Computed values

## Lu₂₄Cu₇CoO₄₈ (P-1)
r²SCAN+U results
theoretical E_g: 0.59 eV

## NaPO₃ (P-1)
r²SCAN results
bulk modulus: 49 GPa

## GdAl₂Ge₂(10-11) (P-3m1)
r²SCAN results
electron work function: 3.44 eV

## GaAlAsP (R3m), interstitial oxygen atom
the study of a defect (r²SCAN, against HSE06's band edges) results
defect formation energy for a midgap Fermi level, minimized over the allowed atomic chemical potentials: 2.42 eV
interstitial formation energy at mid-gap (elemental reference): -2.20 eV

## Ca₅ZnO₆ (C2/m)
HSE results
theoretical E_g: 4.88 eV

## Mg₂CdZn₂Te₅ (I-4m2)
r²SCAN+rVV10 results
density ρ: 4.91 g/cm3
energy relative to the most stable decomposition products: 15 meV per atom
cohesive energy: 2.80 eV per atom

## Ni₂InGe (P2₁/m)
r²SCAN results
theoretical E_g: 0.00 eV

## CaMg₈Cd₇O₁₆ (P-1)
r²SCANh results
formation energy from the elements: -2.18 eV per atom

## BaPb2(SO4)3 (P1)
r²SCAN results
formation energy from the elements: -1.87 eV per atom

## DyAsTe (Pnma)
HSE06+D3 results
remark: 4f levels left out
theoretical smallest direct gap: 0.62 eV
theoretical band gap with SOC: 0.47 eV

## Au8Zn2Sb (R-3c)
r²SCAN results
magnetic moment: 0.00 μB/atom

## Si₂BAs (I-42d)
r²SCAN results
formation energy from the elements: -0.09 eV per atom

## YScAl (P6₃/mmc)
r²SCAN results
formation energy from the elements: -0.34 eV per atom

## VMo₄Si₃ (I4/mcm)
r²SCAN results
average energy of a set of vacancies: 1.88 eV

## Mg32Rh31PbSi32 (Cm)
GGA-PBEsol results
V/N: 15.3 Å3/atom

## Ho6CoTe2 (Amm2)
r²SCAN results
V/N: 25.9 Å3/atom

## GdCl3 (C2/m)
r²SCAN+rVV10 results
V/N: 30.8 Å3/atom
measured: GdCl3 (P63/m): volume = 24.09 Å³/atom (diffraction)

## HfTi2O6 (P42/mnm)
r²SCAN results
density ρ: 6.16 g/cm3
energy relative to the most stable decomposition products: 41 meV per atom
cohesive energy: 7.09 eV per atom

## Na6MgO4 (P63mc)
r²SCAN+rVV10 results
magnetic moment: 0.00 μB/atom

## thortveitite (Sc2Si2O7) (C2/m)
r²SCAN+rVV10 results
electron effective mass for density of states calculations: 2.04 m₀
m*_DOS,h: 5.73 m₀
smallest vertical gap to the next band up among states near the conduction band edge: 0.57 eV
electron effective mass in the lightest direction: 1.84 m₀
electron effective mass in the heaviest direction: 2.56 m₀
energy separation between the CBM and the opposite-spin conduction band edge: 0.00 eV

## Bi₂GeTe₄ (R-3m)
optB88-vdW results
density ρ: 7.13 g/cm3
energy relative to the most stable decomposition products: 6 meV per atom
measured: density = 7.54 g/cm³ (hexagonal, experimental density)

## B-type Dy₂O₃
an optimally tuned hybrid results
remark: 4f levels left out
theoretical E_g: 6.33 eV
measured: Dy2O3 (Ia-3): band gap = 5.0 eV

## Zr₂Cu₂Ga₃ (Cmcm)
r²SCAN+rVV10 results
elongation of the Wulff shape: 1.06
Wulff shape flatness: 1.038
fractional area of the dominant set of symmetry-equivalent faces on the Wulff polyhedron: 29 %
mean surface energy of the equilibrium morphology: 1.94 J m⁻²
formation energy at a particle size of 5 nm: -0.274 eV per atom
Wadell sphericity of the Wulff polyhedron: 0.96

## SmBN₂ (R-3c), neutral nitrogen vacancy defect
r²SCAN results
remark: 4f moments left out
change in total cell magnetization due to one vacancy: 1 μ_B